[r2SCAN+U] alpha-quartz-type FePO4 [P3121]: highest magnetic moment on any atom = 3.86 μ_B, saturation magnetisation μ_0M_s = 0.00 T, E(lowest non-FM order) − E(FM) = -16 meV per magnetic atom; vs experiment: FePO4 (Pnma): ordered moment 4.15 μB (for Fe, at 2 K, by neutron diffraction, on a powder)